First-principles data

In the lab, ZrCu2Zn (Fm-3m) shows a volume of 14.75 Å³/atom (diffraction). At the HSE12 level, ZrCu2Zn [#225] shows a cell volume per atom of 14.9 Å³/atom. According to PET-OMat-S (machine-learned potential), Ga3Al [Pm-3m] has a cell volume per atom of 18.2 Å³/atom. According to LDA, rhombohedral NaN3 has a cell volume per atom of 13.3 Å³/atom. According to r2SCAN, Mg3Pd2CuGa3 [P-62m] has a cell volume per atom of 15.9 Å³/atom. At the PBEsol level, ordered In0.5Al0.5Sb [#160] ((0001) biaxial strain, ε = -1.5%) shows a cell volume per atom of 31.0 Å³/atom. According to HSE06, RuRh4Ga5 [P4/mmm] has a cell volume per atom of 13.4 Å³/atom. At the optPBE-vdW level, CdInSbS [#8] shows a cell volume per atom of 31.8 Å³/atom. At the PBEsol level, CaIn2Te4 [#66] shows a cell volume per atom of 32.9 Å³/atom. At the PBEsol level, Sc2TiRu3Si3 [Amm2] shows a cell volume per atom of 14.6 Å³/atom. According to r2SCAN+rVV10, ordered Sc2Se0.5Te2.5 [#166] has a cell volume per atom of 28.7 Å³/atom. At the PBEsol level, Hf4Pd [#139] shows a cell volume per atom of 19.9 Å³/atom. Experiment gives PdSb2 (Pa-3) a volume of 22.45 Å³/atom (diffraction). According to HSE06, PdSb2 [Pnnm] has a cell volume per atom of 23.5 Å³/atom. According to r2SCAN+SOC, Hf2AuC [#160] has a cell volume per atom of 16.3 Å³/atom. At the LDA level, Sc2Se2Te [#166] shows a cell volume per atom of 24.8 Å³/atom. At the SOGGA level, Cd2SiO4 [P-3m1] shows a cell volume per atom of 13.1 Å³/atom. According to HSE06+D3(BJ), TlOCl [#59] has a cell volume per atom of 20.3 Å³/atom.